Calculated properties

GGA-PBEsol run on Cs2IrF6 (P-3m1) finished: C13 = 13.72 GPa, C33 = 26.57 GPa, C44 = 8.44 GPa, maximum local spin moment = 0.555 μ_B, Hill-averaged Poisson ratio = 0.314, polycrystalline longitudinal sound velocity = 2.450 km s⁻¹
optB86b-vdW run on epsilon-indium monoselenide (remark: doubtful: it includes the strain energy of another functional's geometry) finished: formation energy = -0.48 eV atom⁻¹ [measured: InSe (phase not stated): formation enthalpy -118 kJ/mol, or -0.6115 eV/atom (298.15 K)]
PET-MAD-S 1.6 (machine-learned potential) run on Cu3AsTe4 (Pmn21, orthorhombic) (remark: without LO-TO splitting) finished: highest-frequency Γ mode without LO–TO splitting = 191 cm-1
SOGGA11 run on beta-plutonium sesquioxide, uniaxial strain ε = +1.2% along [11-20] finished: maximum local spin moment = 4.939 μ_B [measured: Pu2O3 (P-3m1): ordered moment 0.6 μB (for Pu, below 19 K, by neutron diffraction, on a polycrystal)]
r²SCAN run on Ba2SrZr2PbO9 (P-3m1) finished: formation energy = -3.07 eV atom⁻¹
r²SCAN run on Co6PdPt3Ni4 (P1, triclinic) finished: calculated density = 12.51 g/cc, average nearest-neighbour interatomic distance = 2.532 angstrom, lattice constant a = 4.457 angstrom, b lattice parameter = 6.788 angstrom, c-axis length = 6.847 angstrom, average nearest-neighbor distance at the 12-coordinate Co site = 2.567 angstrom
PET-OMAD-S (machine-learned potential) run on Ag2CaBr4 (C2/m, monoclinic) finished: formation energy = -1.13 eV atom⁻¹
LDA run on NiFe2Se4 (C2/m, monoclinic), (001) in-plane biaxial strain of -2.25%, no out-of-plane cell relaxation finished: net magnetization = 0.45 μB/atom
HSE06+D3 run on CS14 (R-3m, rhombohedral), pressure: 1.5 GPa finished: calculated Eg (direct) = 3.546 eV, mh* (harmonic average over directions) = 2.253 m0
GGA-PBEsol run on Ta2Ir5Mn (Amm2) finished: net magnetization = 0.27 μB/atom
r²SCAN run on TaIrGe (P-42m, tetragonal) finished: formation energy = -0.45 eV atom⁻¹
HSE run on Zn2SnGeN4 (Pmn21, orthorhombic), biaxial ε∥ = +1.5%, (010) plane finished: lattice constant a = 6.581 angstrom, b lattice parameter = 5.660 angstrom, c-axis length = 5.413 angstrom, calculated density = 6.228 g/cc, average nearest-neighbour interatomic distance = 1.939 angstrom, shortest bond length from Zn to its first coordination sphere = 2.043 angstrom